First-principles data

ordered In0.75Ga0.25Se0.75S0.25, 2D sheet, in-plane strain: +1.2%, biaxial by DFT (LDA) (remark: doubtful) → shortest distance from S to its first shell of neighbours 2.332 Å
titanium orthosilicate (TiSiO4) in #65, -1.5% (001) biaxial strain by DFT (LDA) → lowest optical phonon at the zone centre (negative if imaginary) 140.7 cm⁻¹
As2CrKS7 in #5 by DFT-PBE → net moment 0.27 μB/atom
Pb2Ge2C in Cm by DFT-r2SCAN → energy of formation 0.56 eV/atom
As5GaIn5P in #156, -0.75% (0001) biaxial strain by PET-OMat-S+D3(BJ) (machine-learned potential) → energy relative to the unstrained cell 1.136 meV/atom, mean in-plane stress, positive in tension -0.899 GPa
ordered SrClBr0.5I0.5 in #160, +3.6% (0001) biaxial strain by DFT-PBEsol (remark: doubtful) → hole mass (harmonic mean over directions) 1.603 m_e
Zr2Ti2VN5 in R-3m, -1.6% biaxial strain in the (0001) plane by SevenNet-0 (machine-learned potential) → volume 10.5 Å³/atom
zinc-blende GaAs in F-43m, +3% uniaxial strain along [110], other dimensions held by bond-order (force field) → lowest optical phonon at the zone centre (negative if imaginary) 294.0 cm⁻¹
rutile (titania), +2% uniaxial deformation along [100] by GFN1-xTB (tight binding) → energy relative to the unstrained cell 1.573 meV/atom, uniaxial stress, positive in tension 2.760 GPa
As8Te9 in #166, -1.5% biaxial strain in (0001), no Poisson relaxation by PBE+D3(BJ) → density of states within about 0.4 eV of the Fermi level 0.202 states/eV per atom, energy relative to the unstrained cell 5.103 meV/atom, mean in-plane stress, positive in tension -2.097 GPa
D03 Fe3Ge by DFT-PBEsol → density 8.816 g/cm³, mean distance to the nearest neighbour 2.449 Å, lattice constant a 5.656 Å, mean distance from the Fe site to its 8 nearest neighbours 2.449 Å; vs expt.: Fe3Ge (Fm-3m): a = 5.77 Å (nanostructure, HAADF-STEM)
wurtzite CdS in P63mc by r²SCAN+D3(BJ) → elastic constant C33 94.31 GPa, elastic constant C44 14.15 GPa, Poisson's ratio (Hill average) 0.381, longitudinal speed of sound in a polycrystal 4.196 km/s, transverse speed of sound in a polycrystal 1.841 km/s, elastic Debye temperature 211.5 K; vs expt.: C33 94.1 GPa (hexagonal, single crystal, 298 K), C44 14.9 GPa (hexagonal, single crystal, constant electric field), Poisson's ratio 0.38 (hexagonal, polycrystal, 293 K), longitudinal speed of sound 4500 m/s (hexagonal, point group 6mm, single crystal, extensional mode), transverse speed of sound 1.76 km/s, Debye temperature 219 K